Be3Al2Si6O18 (P6/mcc): theory against experiment

C66: calculated: RPBE 80.6 GPa; DFT-HSE06 89.6 GPa; r2SCAN+rVV10 89.8 GPa; DFT (LDA) 84.9 GPa; DFT-r2SCAN 90.1 GPa; DFT-PBEsol 82.2 GPa; rVV10 82.5 GPa; BLYP 83.2 GPa; PBE0 89.6 GPa; DFT-PBE 82.1 GPa; HSE06+D3 90.4 GPa; LAK 92.5 GPa; vdW-DF3-opt2 83.2 GPa; revTPSS 83.7 GPa | expt.: 91 GPa (beryl, single crystal, adiabatic); 97.25 GPa (beryl); 86.6 GPa (beryl, single crystal, bending and twisting rods)
Thermal expansion at 300 K: calculated: r2SCAN, quasi-harmonic to first order 0.3 10⁻⁶/K; DFT-r2SCAN 0.3 10⁻⁶/K | expt.: 3 10⁻⁶/K (beryl); 1 10⁻⁶/K (beryl); 2 10⁻⁶/K (beryl, ceramic, average); 0.7 10⁻⁶/K (300 K, X-ray cell parameters of Morosin)
Density: calculated: DFT-PBEsol 2.61 g/cm³; DFT-r2SCAN 2.63 g/cm³ | expt.: 2.7 g/cm³ (beryl, 298 K); 2.69 g/cm³ (beryl, aquamarine)
Bulk modulus: calculated: PET-OMAD, Reuss's bound at 300 K, on a structure that the potential relaxed and DFT didn't 167 GPa; DFT (LDA) 186 GPa; r2SCAN+D3 188 GPa; DFT-r2SCAN 186 GPa; DFT-PBE 169 GPa; vdW-DF3-opt2 175 GPa; vdW-DF2 163 GPa; rev-vdW-DF2 173 GPa; DFT-PBEsol 176 GPa; optB88-vdW 174 GPa; DFT-HSE06 186 GPa; PET-MAD, Reuss's bound at 300 K, on a structure that the potential relaxed and DFT didn't 172 GPa; vdW-DF-cx 173 GPa; RPBE 161 GPa | expt.: 181 GPa (beryl, single crystal, 298 K, adiabatic); 180 GPa (beryl, hexagonal, single crystal, single-crystal elasticity measurement)
Lattice constant c: calculated: DFT-HSE06 9.2 Å; revPBE+D3 9.238 Å; HSE06+D3 9.157 Å; DFT-r2SCAN 9.212 Å; DFT-PBEsol 9.244 Å; r2SCAN+D4 9.197 Å; rVV10 9.275 Å; r2SCANh 9.193 Å; revPBE 9.314 Å; DFT (LDA) 9.18 Å; PBE0 9.2 Å; DFT-PBE 9.278 Å; LAK 9.194 Å; SCAN 9.193 Å | expt.: 9.2 Å (beryl)
Transverse speed of sound: calculated: DFT-r2SCAN 5.48 km/s | expt.: 5.377 km/s (beryl, single crystal, 298 K, sample of density 2.724 g/cm3, Hill average from single-crystal elastic constants, ultrasonic pulse); 5.417 km/s (beryl, single crystal, 298 K, sample of density 2.698 g/cm3, Hill average from single-crystal elastic constants, ultrasonic pulse)